We ran r²SCAN on Ag₃Hg₂F₇ (silver mercury fluoride) [I4/mmm] (under 16 GPa) and found that its theoretical min. direct gap is 0.281 eV. We ran r²SCAN+D3(BJ) on carbonyl sulphide [R3m] (under 3 GPa) and found that its softest optical mode frequency at q = 0 (negative if unstable) is 157.4 cm-1. When the Co-Ni compound Co₅Ni₇ [C2/m] is calculated with PET-OMat-S (machine-learned potential) (remark: without LO-TO splitting), the ω_max(Γ) is 271 cm-1. We ran r²SCAN+rVV10 on Ti₂CrCN₂ [Fmm2] and found that its theoretical Eg is 0.0 eV. We ran HSE06@PBE on cubic diamond (carbon) and found that its theoretical Eg is 5.3 eV. Experiment gives C (Fd-3m) a band gap of 5.47 eV (diamond). When Ga₆AlAsSb₆ [R3m] (-2% (0001) biaxial strain) is calculated with PET-OMAD-S (machine-learned potential), the cell volume per atom is 27 Å3/atom. We ran PBEsol on CsAuMnTe2 [Cmme] (spins 120° spiral) and found that its mean NN distance is 2.874 Å. When ErTiSi [P4/nmm] (+1.6% biaxial strain in the (110) plane) is calculated with PBEsol, the highest spin magnetic moment among all atomic sites is 2.578 Bohr magnetons and the average in-plane normal stress (+ tensile, − compressive) is 2.337 GPa. Experiment gives unstrained ErTiSi (P4/nmm) an ordered moment of 8.4 μB (for Er, 2 K, neutron powder diffraction).